Simulation summary

At the r2SCAN+rVV10 level, In4MnZnS8 (space group Cm, #8) shows a band gap pressure coefficient of 36.2 meV/GPa, a calculated volume deformation potential of the band gap aV of -1.57 eV, a calculated volume deformation potential of the minimum direct band gap of -1.57 eV, a log-log slope of magnetic moment versus volume of 0.07 and a bulk modulus −V(∂P/∂V) of 43.4 GPa. At the r2SCAN+rVV10 level, Mg2GeSe4 (space group I-42m) shows a band gap pressure coefficient of -24.1 meV/GPa, a calculated volume deformation potential of the band gap aV of 0.77 eV and a bulk modulus −V(∂P/∂V) of 32.0 GPa. According to r2SCAN meta-GGA, AlGaSrS4 (space group P4/nbm, #125) has a band gap pressure coefficient of -4.0 meV/GPa, a calculated volume deformation potential of the band gap aV of 0.15 eV, a calculated volume deformation potential of the minimum direct band gap of -0.42 eV and a bulk modulus −V(∂P/∂V) of 37.5 GPa. At the r2SCAN+U level, V2Dy2O7 (space group Fd-3m, #227) (remark: 4f levels left out; 4f moments left out) shows a band gap pressure coefficient of -1.6 meV/GPa, a calculated volume deformation potential of the band gap aV of 0.34 eV, a calculated volume deformation potential of the minimum direct band gap of -0.19 eV, a log-log slope of magnetic moment versus volume of 0.50 and a bulk modulus −V(∂P/∂V) of 216 GPa. At the r2SCAN meta-GGA level, AgNa2F6 (space group P21/c, #14) shows a band gap pressure coefficient of 31.2 meV/GPa, a calculated volume deformation potential of the band gap aV of -0.62 eV, a calculated volume deformation potential of the minimum direct band gap of -0.62 eV, a log-log slope of magnetic moment versus volume of 0.05 and a bulk modulus −V(∂P/∂V) of 19.8 GPa. According to r2SCAN+U, MoAlZnO4 (space group Cmcm, #63) has a band gap pressure coefficient of 8.2 meV/GPa, a calculated volume deformation potential of the band gap aV of -1.52 eV, a calculated volume deformation potential of the minimum direct band gap of -1.26 eV, a log-log slope of magnetic moment versus volume of 0.22 and a bulk modulus −V(∂P/∂V) of 185 GPa. According to r2SCAN+rVV10, AsO2 (space group P-1) has a band gap pressure coefficient of 19.7 meV/GPa, a calculated volume deformation potential of the band gap aV of -0.54 eV, a calculated volume deformation potential of the minimum direct band gap of -1.78 eV and a bulk modulus −V(∂P/∂V) of 27.6 GPa. At the r2SCAN meta-GGA level, K2TiI6O18 (space group R-3, #148) shows a band gap pressure coefficient of -27.9 meV/GPa, a calculated volume deformation potential of the band gap aV of 0.78 eV, a calculated volume deformation potential of the minimum direct band gap of 0.42 eV and a bulk modulus −V(∂P/∂V) of 28.1 GPa. According to r2SCAN+rVV10, C24H30Dy2O18P6 (space group P-1, #2) (remark: 4f levels left out) has a band gap pressure coefficient of -74.8 meV/GPa, a calculated volume deformation potential of the band gap aV of 1.31 eV, a calculated volume deformation potential of the minimum direct band gap of 1.26 eV and a bulk modulus −V(∂P/∂V) of 17.5 GPa. According to r2SCAN meta-GGA, WCuSr2O6 (space group C2/m, #12) has a band gap pressure coefficient of -37.6 meV/GPa, a calculated volume deformation potential of the band gap aV of 4.74 eV, a calculated volume deformation potential of the minimum direct band gap of 4.31 eV, a log-log slope of magnetic moment versus volume of 0.14 and a bulk modulus −V(∂P/∂V) of 126 GPa. According to r2SCAN meta-GGA, V2CaSr2O8 (space group R-3m, #166) has a band gap pressure coefficient of 9.9 meV/GPa, a calculated volume deformation potential of the band gap aV of -0.90 eV, a calculated volume deformation potential of the minimum direct band gap of -1.23 eV and a bulk modulus −V(∂P/∂V) of 90.7 GPa. At the r2SCAN+rVV10 level, SnSe (space group R3m, #160) shows a band gap pressure coefficient of -85.7 meV/GPa, a calculated volume deformation potential of the band gap aV of 3.16 eV and a bulk modulus −V(∂P/∂V) of 36.8 GPa. Experimentally, SnSe (alpha-SnSe, GeS type, orthorhombic Pnma) has a bulk modulus of 31.1 GPa (synchrotron powder XRD in DAC).